CoNiSi2(010) surface (space group Pmn21), 10.4 Å thick by DFT-r2SCAN → calculated energy gap 0.00 eV
Pb2Si3C5 (space group C2), neutral carbon vacancy (site 2 of 3), 30-atom cell, μi = μi(pure element) by DFT-PBE → defect formation enthalpy ΔHf 0.98 eV
ordered In0.5Al0.5Sb (space group P3m1), neutral indium self-interstitial, 36-atom cell, μi = μi(pure element) by DFT (LDA) (remark: doubtful: it includes the strain energy of another functional's geometry) → defect formation enthalpy ΔHf 1.20 eV
SiO2, (110)-oriented slab, thickness: approx. 11 Å by DFT-PBEsol → calculated minimum vertical band gap 3.793 eV
GeBi2Te4 (space group R3m), ultrathin sheet, 1-layer by DFT-HSE06 → calculated minimum vertical band gap 0.841 eV [expt.: bulk GeBi2Te4 (R-3m): band gap = 0.2 eV]
Hf2MoWFe8 (space group P3m1) by DFT-r2SCAN → electronic DOS in a window of about ±0.4 eV centered on the Fermi energy 0.923 states/eV per atom, spin polarization around the Fermi energy 25.58 %, highest spin magnetic moment among all atomic sites 2.466 μB
β-V2O5 by PET-OMAD-S+D3(BJ) (machine-learned potential) → average volume per atom 10.9 A^3/atom [expt.: V2O5 (Pmmn): volume = 12.80 Å³/atom (292 K, diffraction)]
Sc2InN3 (space group I4/mmm) by DFT-r2SCAN → a-axis lattice constant 3.223 Å, cell length c 13.75 Å